First-principles data

CuTlSe (P4/nmm, #129); rVV10; calculated band gap: 0.00 eV; vs experiment: CuTlSe (P4/nmm): band gap = 0.56 eV (polycrystal, doped, Arrhenius fit of Hall carrier density)
alpha-V₂O₅ (Pmmn, #59); DFT (r2SCAN) (remark: doubtful: two programs disagree under PBEsol); calculated band gap: 2.20 eV; vs experiment: optical gap = 2.3 eV (orthorhombic layered (Pmmn), single crystal, 300 K, transmission EELS)
ordered Mg₀.₇₅Hg₀.₂₅Te (P-43m, #215); PBEsol+D3; calculated band gap: 1.33 eV
SnGaKSeS₃ (P1, #1); hybrid DFT (HSE06); calculated band gap: 3.09 eV